First-principles data

L12 AuCu3 in Pm-3m / optB86b-vdW / formation energy -0.04 eV per atom [observed: formation enthalpy -29 kJ/mol (320 K)]
D022 vanadium trialuminide in I4/mmm / MS2 / formation energy -0.30 eV per atom [observed: formation enthalpy -111 kJ/mol, or -0.288 eV per atom (at 298 K, by calorimetry)]
rhombohedral bismuth telluride in R-3m / AM05 (remark: it relaxed far from the starting structure) / formation energy -0.22 eV per atom [observed: formation enthalpy -77.4 kJ/mol (298 K)]
cubic perovskite lithium barium fluoride / r2SCAN+D4 / formation energy -3.83 eV per atom
Cu2PbO2 in C2/c / vdW-DF-cx / formation energy -0.72 eV per atom
bütschliite K2CaC2O6 / PBE0 / formation energy -2.09 eV per atom
K3NaSn3Se8 in P4/nbm / optB86b-vdW / formation energy -0.79 eV per atom
PdIn in Pm-3m / LDA / formation energy -0.54 eV per atom [observed: formation enthalpy -122.8 kJ/mol, or -0.6364 eV/atom (powder, 320 K, liquid-tin solution calorimetry)]